First-principles data

Compound  Space group  System  Theory  Remark  Result  experiment
InAlPAs  R3m  -2% biaxial strain in the (10-10) plane  GFN1-xTB (tight binding)  -  ΔE vs. the undeformed cell 3.050 meV atom⁻¹; average in-plane stress (tensile positive) -1.054 GPa  -
rhombohedral NaMoO2  R-3m  -  GGA-PBEsol  -  lattice parameter a 2.822 Å; lattice constant c 17.71 Å; ρ 6.155 g/cm^3; ⟨dNN⟩ 2.159 Å; shortest O–X distance (X in the first shell) 2.118 Å; d_max from O to its first coordination shell 2.282 Å  a = 2.92, c = 17.12 Å (α-NaFeO2 type)
KMgSb  P4/nmm  -  DFT-LDA  -  me* 0.27 mₑ  -
trigonal Ta4CN  P31m  (0001) in-plane biaxial strain of +0.5%  SevenNet-0 (machine-learned potential)  -  volume per atom 13.9 Å^3/atom  -
Mo3ReS4Se4  P-6m2  -  r²SCAN  -  near-Fermi-level density of states (DOS, window half-width ≈ 0.4 eV) 0.185 states/eV per atom; spin polarisation near the Fermi level 45.44 %; largest single-site spin moment (m_max) 0.742 μB  -
tetragonal LaScAl2O6  I-42m  -  WC  doubtful: it includes the strain energy of another functional's geometry  formation energy -3.47 eV per atom  -
alpha-cristobalite silica  -  (001) in-plane biaxial strain of -1.5%  DFT-LDA  -  mean clamped-ion dielectric constant 2.317; orientationally averaged refractive index in the long-wavelength limit 1.522; ne − no -0.001  unstrained SiO2 (P43212): electronic permittivity 2.211 (in the basal plane); unstrained SiO2 (α-cristobalite, P41212): refractive index 1.48 (at 589 nm, single value listed); unstrained SiO2 (β-cristobalite (low), P41212): size of the birefringence 0.003 (at 589 nm)
trigonal HfSSe  P-3m1  ordered, space group P-3m1, 38% unlike pairs  PBE+D3(BJ)  -  ρ 7.009 g/cm^3; ⟨dNN⟩ 2.579 Å; lattice parameter a 3.657 Å; lattice constant c 23.69 Å  -
monoclinic ordered ZnZr0.5Ti0.5O3  C2/m  (001) in-plane biaxial strain of -1%  GGA-PBEsol  -  me* 1.13 mₑ  -
AlB2-type hafnium diboride  -  at p = 4 GPa  GGA-PBEsol  -  frequency of the lowest Γ-point optical mode (negative values denote imaginary frequencies) 460.3 1/cm  -
Ga2TeSe  P-6m2  -  HSE  -  calculated Eg 0.87 eV  GaTe0.5Se0.5 (alloy, monoclinic, C2/m): band gap 1.8 eV (nanostructure, photoluminescence)
cubic palladium diselenide  -  (111) in-plane biaxial strain of -0.5%  MACE-MPA-0 (machine-learned potential)  -  volume per atom 20.3 Å^3/atom  unstrained PdSe2 (Pbca): volume 21.20 Å³/atom (diffraction)